{"formula": "orthorhombic Rb2Cs2TeSe", "sg": "Imma", "xc": "PBEsol", "polycrystalline transverse sound velocity [km s⁻¹]": 1.224, "Debye characteristic temperature from elastic data [K]": 111.7}
{"formula": "HfZr2TiS8", "sg": "P1", "case": "Se substituting for S (site 8 of 8), 1 in 16", "xc": "SevenNet-l3i5+D3(BJ) (machine-learned potential)", "substitution energy E_sub [eV]": 0.53}
{"formula": "orthorhombic IrWNb6", "sg": "Amm2", "case": "Sn atom occupying a Nb lattice site (site 1 of 4), 1 in every 24 substituted", "xc": "HSE06", "substitution energy E_sub [eV]": 0.43}
{"formula": "orthorhombic Ag2MgTeSe4", "sg": "Imma", "case": "(110)-oriented surface, 11.1 Å thick", "xc": "BLYP", "work function Φ [eV]": 4.57}
{"formula": "tetragonal Ti5ZrC6", "sg": "P4/mmm", "case": "B atom occupying a C lattice site (site 3 of 4), 1 in every 24 substituted", "xc": "HSE06", "density of states within about 0.4 eV of the Fermi energy [states/eV per atom]": 0.115}
{"formula": "orthorhombic GaZn3Pt4Sr2", "sg": "C222", "case": "Cu atom occupying a Pt lattice site (site 1 of 3), 1 in every 12 substituted", "xc": "HSE06", "substitution energy E_sub [eV]": 1.47}
{"formula": "TaSnSe2", "sg": "P-6m2", "case": "Sb substituting for Sn, 1 in 9", "xc": "HSE06", "density of states within about 0.4 eV of the Fermi energy [states/eV per atom]": 0.295}
{"formula": "perovskite OsNaO3", "xc": "HSE06", "calculated energy band gap [eV]": 0.00, "measured": "band gap = 0.1 eV (extrapolated to 0 K, by optical conductivity)"}
{"formula": "hexagonal Ni2Mo", "sg": "P6/mmm", "case": "(10-10)-oriented surface, 10.5 Å thick", "xc": "r2SCAN+rVV10", "density of states within about 0.2 eV of the Fermi energy [states/eV per atom]": 1.038}
{"formula": "CaMg2Rh", "sg": "Cmcm", "case": "neutral Rh-on-Mg antisite, 32-atom cell", "xc": "r2SCAN", "density of states within about 0.4 eV of the Fermi energy [states/eV per atom]": 0.520}
{"formula": "trigonal PtNi5PdGe4", "sg": "P3m1", "case": "Al atom occupying a Ge lattice site (8-fold site), 1 in every 12 substituted", "xc": "r2SCAN", "density of states within about 0.4 eV of the Fermi energy [states/eV per atom]": 0.528}
{"formula": "Ga2BN2P", "sg": "Imm2", "case": "(100) surface, 6.4 Å film", "xc": "r2SCAN+rVV10", "E_vac − E_VBM [eV]": 5.60}